{"compound": "gallium mononitride", "method": "DFT-r2SCAN", "mean atomic volume [Å3/atom]": 11, "observed": "volume 11.52 Å³/atom (diffraction)"}
{"compound": "Ti3PbB", "space_group": "Pm-3m", "method": "r2SCAN+rVV10", "volumetric mass density [g/cm³]": 7.43, "energy relative to the most stable decomposition products [meV atom⁻¹]": 46, "E_coh [eV/atom]": 5.25, "density of states at the Fermi level [per eV per atom]": 0.71}
{"compound": "FeSi31 (310)", "space_group": "I-43m", "system": "spin polarization neglected", "method": "DFT-r2SCAN", "remark": "may be polar", "surface energy [J/m2]": 1.5}
{"compound": "Y2SbTe", "space_group": "P4/mmm", "system": "(001) surface", "method": "r2SCAN+rVV10", "surface energy [J/m2]": 0.7}
{"compound": "Si31Bi (111)", "space_group": "I-43m", "method": "DFT-r2SCAN", "surface energy [J/m2]": 1.4}
{"compound": "SrCo2Ge2", "space_group": "I4/mmm", "method": "r2SCAN+rVV10", "calculated band gap Eg [eV]": 0.0}
{"compound": "Y2Ir2Cd", "space_group": "Immm", "method": "DFT-r2SCAN", "formation enthalpy [eV/atom]": -0.8}
{"compound": "Sr2AuO2Br (0001)", "space_group": "R-3m", "method": "r2SCAN+rVV10", "remark": "may be polar", "surface energy [J/m2]": 1.6}